PBEsol run on Zr4CN (Cmmm), -1% equibiaxial strain in (010) finished: average volume per atom = 16.0 Å³/atom
r2SCAN run on SnGe4Si (Cm) finished: average volume per atom = 24.2 Å³/atom
r2SCAN run on Cu2AgAlS4 (I-42m) finished: average volume per atom = 19.1 Å³/atom
r2SCAN run on InBSb2 (P-4m2) finished: average volume per atom = 25.9 Å³/atom
HSE06 run on TiNbP2 (R3m) finished: average volume per atom = 15.5 Å³/atom
r2SCAN+SOC run on IrSbP (P21/c) finished: average volume per atom = 18.7 Å³/atom
SCAN+rVV10 run on Pt2Rh (I4/mmm) finished: average volume per atom = 14.3 Å³/atom
SevenNet-l3i5 (machine-learned potential) run on LiZrPdIn (F-43m) finished: average volume per atom = 17.6 Å³/atom
HISS run on MgVO3 (Cmcm), +0.8% equibiaxial strain in (100) finished: average volume per atom = 13.9 Å³/atom [measured: unstrained MgVO3 (Cmmm): volume = 13.88 Å³/atom (diffraction)]
PET-OMat-S (machine-learned potential) run on Bi2N (I41/amd) finished: average volume per atom = 21.8 Å³/atom
r2SCAN run on V3Mo (P4/mmm) finished: average volume per atom = 13.8 Å³/atom
PET-OMAD-S (machine-learned potential) run on Pt2CuAl3 (P4/mmm) finished: average volume per atom = 13.9 Å³/atom
PBEsol run on Ti2TaPb (P4/mmm) finished: average volume per atom = 18.2 Å³/atom
EAM (force field) run on TiPdPtAu (I-4m2) finished: average volume per atom = 16.1 Å³/atom
LDA run on MgAl2TiO6 (R3) finished: average volume per atom = 9.1 Å³/atom
PBEsol run on beta-Cu2HgI4 (I-42m), +3% uniaxial strain along [001] finished: average volume per atom = 32.1 Å³/atom [measured: unstrained Cu2HgI4 (I-42m): volume = 32.45 Å³/atom (diffraction)]
vdW-DF-cx run on CaAgAs (F-43m) finished: average volume per atom = 22.8 Å³/atom [measured: CaAgAs (P-62m): volume = 21.32 Å³/atom (diffraction)]
CHGNet 0.3.0 (machine-learned potential) run on VFe (P21/m) (remark: not the ground state) finished: average volume per atom = 12.1 Å³/atom [measured: VFe (Pm-3m): volume = 12.32 Å³/atom (diffraction)]
AM05 run on Ta3MoN2 (P3m1) finished: average volume per atom = 12.9 Å³/atom
HSE06 run on BAl6P6As (R3m) finished: average volume per atom = 19.6 Å³/atom
PBEsol run on CsZn2BO3Cl2 (R32), -1.5% equibiaxial strain in (0001) finished: average volume per atom = 22.4 Å³/atom
LDA run on Ga2BP3 (P3m1) finished: average volume per atom = 16.8 Å³/atom
r2SCAN run on Sc2InGaN4 (C2/m) finished: average volume per atom = 11.3 Å³/atom
PET-OMAD-S (machine-learned potential) run on Hf2RuCu (Fm-3m), uniaxially strained by -1.6% along [110] finished: average volume per atom = 16.5 Å³/atom